Compound	Symmetry	Case	experimental value	Theory	V/N [Å^3/atom]
NbMoS4	P-6m2, hexagonal	-	-	rev-vdW-DF2	19
ZrNbN2	P-6m2, hexagonal	biaxially strained by -1.5% in the (0001) plane	-	DFT-PBE	11
Co4GeSi3	R3, rhombohedral	pressure: 8 GPa	-	SevenNet-0 (machine-learned potential)	11
TaC	F-43m	-	TaC (Fm-3m): volume = 11.04 Å³/atom (diffraction)	DFT-PBEsol	14